Computed values

| crystal | space group | case | functional | remark | cell volume per atom [Å³/atom] | experimental value |
|---|---|---|---|---|---|---|
| Mn2FePtNi2 | P3m1, trigonal | - | SOGGA | - | 12 | - |
| rhombohedral S | R-3 | +2.25% biaxial strain in the (0001) plane | PET-OMAD-S+D3(BJ) (machine-learned potential) | doubtful: it relaxed to a cell whose proportions differ from the given one's by over 8% | 20 | unstrained S (R-3): volume = 23.56 Å³/atom (183 K, diffraction) |
| In2AlGa5P6As2 | Pm, monoclinic | - | r2SCAN | - | 22 | - |
| Cr2AgS4 | Fd-3m, cubic | ferromagnetic alignment | PBEsol | - | 18 | - |